First-principles data

GFN1-xTB (tight binding) gives MoWS3Se [P3m1, No. 156] ((0001) plane strained biaxially by +0.8%) (remark: doubtful: it relaxed to a cell whose proportions differ from the given one's by over 8%) an energy relative to the unstrained cell of 1.416 meV/atom and a mean in-plane stress, positive in tension of 1.583 GPa. DFT-LDA gives SiSSe [P3m1] a hole mass (harmonic mean over directions) of 0.518 m_e, a shear modulus (Hill average) of 32.51 GPa, a Young's modulus (Hill average) of 79.00 GPa, an elastic constant C11 of 189.6 GPa and an elastic constant C12 of 42.08 GPa. GGA-PBEsol predicts that Al2Ga2NAs3 [Amm2, No. 38] has a volume of 19.3 Å³ per atom. LDA+U gives MgGeFe4O8 [F-43m, No. 216] (spin-paired calculation) a density of states within about 0.4 eV of the Fermi level of 0.961 states/eV per atom. rVV10 gives FeOCl-type zirconium nitride iodide an electron effective mass of 0.44 electron masses. rev-vdW-DF2 gives GeBi2Sb2Te7 [P-3m1, No. 164] ((0001) plane strained biaxially by -2.4%) a volume of 31.7 Å³ per atom. r²SCAN gives Al2RuWTi [I4mm, No. 107] (uniaxial [100] strain of +1%) (remark: doubtful) an energy relative to the unstrained cell of 0.240 meV/atom. GGA-PBEsol predicts that gamma-tungsten trioxide ((001) plane strained biaxially by -2%) has a longest distance from O to its first shell of neighbours of 1.993 Å and a strain normal to the (001) plane of 0.821 %. GGA-PBE gives Cd3CSe [Pmmm, No. 47] a density of states within about 0.2 eV of the Fermi level of 0.113 states/eV per atom. PET-MAD-S 1.6 (machine-learned potential) gives ZnCdS2 [P3m1, No. 156] ((0001) plane strained biaxially by +1%) a volume of 22.7 Å³ per atom. GGA-PBE predicts that Hg3Zn5S8 [P3m1] has a lattice constant a of 3.978 Å, a lattice constant c of 26.34 Å, a density of 5.453 g/cm³ and a mean distance to the nearest neighbour of 2.395 Å. WC gives Fe2O3 [R-3c] a magnetic moment of 0.40 μB per atom. As measured, Fe2O3 (γ (spinel structure), Fd-3m) has a saturation moment per atom of 0.472 μB (1.3 to 4.2 K, ballistic magnetisation). rVV10 predicts that SnGeSSe [Pm, No. 6] ((001) plane strained biaxially by +3%) has a computed band gap of 0.92 eV. GGA-PBE gives PdCo [P3m1, No. 156] a density of states within about 0.2 eV of the Fermi level of 1.203 states/eV per atom, a spin polarisation near the Fermi level of -64.47 % and a largest spin moment on one atom of 1.993 μB. Experimentally, Co0.5Pd0.5 (alloy, Fm-3m) has an ordered moment of 1.97 μB (for Co, magnetic diffuse neutron scattering). GGA-PBE predicts that AlNaSi2N4 [I-4, No. 82] has a density of 3.174 g/cm³, a mean distance to the nearest neighbour of 1.840 Å, a lattice constant a of 4.562 Å, a lattice constant c of 8.153 Å and a mean distance from the Na site to its 4 nearest neighbours of 2.193 Å. GGA-PBEsol gives Cd4SSe2Te [P3m1, No. 156] a bulk modulus of 50 GPa. PET-OMat-S (machine-learned potential) gives orthorhombic sodium tantalate [Pnma, No. 62] a volume of 12.1 Å³ per atom. Experimentally, it has a volume of 12.54 Å³/atom (diffraction). GW (G0W0 from PBE) predicts that rock salt rubidium iodide [Fm-3m, No. 225] has a computed band gap of 6.09 eV. In the lab, it shows a band gap of 6.1 eV (rocksalt). WC predicts that ZrHfSr2O6 [I4/m, No. 87] (remark: doubtful) has a hole mass (harmonic mean over directions) of 2.530 m_e. GGA-PBEsol gives Zn3MgO4 [P3m1, No. 156] ((10-10) plane strained biaxially by -1%) an electron effective mass of 0.21 electron masses. GGA-PBEsol gives NiCu5 [P-6m2, No. 187] a magnetic moment of 0.01 μB per atom. AM05 gives titanium orthosilicate [F-43m, No. 216] a shear modulus (Hill average) of 25.59 GPa, a Young's modulus (Hill average) of 71.45 GPa, an elastic constant C11 of 137.3 GPa, an elastic constant C12 of 103.7 GPa and an elastic constant C44 of 33.92 GPa. LAK predicts that a sheet of BiSb5Se9 (+0.8% uniaxial strain in its plane, at right angles to a shortest lattice vector) has an ionization energy of 5.54 eV. GGA-PBE gives face-centered cubic tungsten a density of states within about 0.2 eV of the Fermi level of 1.300 states/eV per atom and a mean Fermi velocity of 4.628 10⁵ m/s.